Calculations on Na2Sr2NCl3 (R-3m) with DFT-r2SCAN yield a volumetric mass density of 3.16 g/cm^3, a decomposition energy (negative if stable) of 1 meV per atom and an atomization energy per atom of 3.69 eV per atom.

With DFT-r2SCAN, we obtain for Gd3(BO3)S3 (P-1) (remark: the magnetic order is undecided) a maximum on-site magnetic moment of 6.92 μB, a net magnetization of 0.00 T and an E(lowest non-FM order) − E(FM) of -2 meV per magnetic atom.

Calculations on tetragonal strontium dicarbide (I4/mmm, No. 139) with DFT-PBE yield a volume of 19.3 Å^3/atom. In experiments on SrC2 (I4/mmm), the volume is 19.09 Å³/atom (diffraction).

With DFT-PBE, we obtain for GdPdSb (P6_3mc, No. 186) an enthalpy of formation of -1.08 eV per atom.

With DFT-r2SCAN, we obtain for UNi4P2 (P42/mnm) a magnetic moment per atom of 0.00 Bohr magnetons per atom.

Calculations on AuOBr (P21/c) with DFT-HSE06 yield a calculated band gap of 1.07 eV.

Calculations on SnBrCl (R-3) with r2SCAN+rVV10 yield a volumetric mass density of 3.42 g/cm^3 and an atomization energy per atom of 3.05 eV per atom.

Calculations on ScBeB (P-62m) with DFT-PBE yield a shear elastic modulus of 108 GPa and a Young's modulus E of 255 GPa.